[DFT-PBEsol] TaNbPd [P4/nmm]: volume = 16.6 Å³/atom
[AM05+U] Zn2GeO4 [I-42m]: volume = 12.5 Å³/atom; vs experiment: Zn2GeO4 (R-3): volume = 13.41 Å³/atom (diffraction)
[HSE12] MgYAu2Cd2 [P-3m1, no. 164], +1% (0001) biaxial strain: volume = 21.7 Å³/atom
[DFT-HSE06] Ag3BiSe4 [I-42m]: volume = 28.7 Å³/atom
[DFT-r2SCAN] ReMoB2 [Amm2]: volume = 10.1 Å³/atom
[HISS] Nb3Ru4Al [I4/mmm]: volume = 14.8 Å³/atom
[MACE-MPA-0 (machine-learned potential)] PtCo3Ge2 [P4mm, no. 99]: volume = 13.2 Å³/atom
[SOGGA] In3BP3As [R3m]: volume = 22.3 Å³/atom
[DFT-PBEsol] CuHg2InSe4 [I-4, no. 82]: volume = 26.3 Å³/atom
[DFT (LDA)] Cu2Ga2Se3S [C2, no. 5]: volume = 20.5 Å³/atom
[HISS] Ca2Cu3 [P-3m1, no. 164]: volume = 24.7 Å³/atom
[DFT-HSE06] Nb4C3 [C2/m]: volume = 12.3 Å³/atom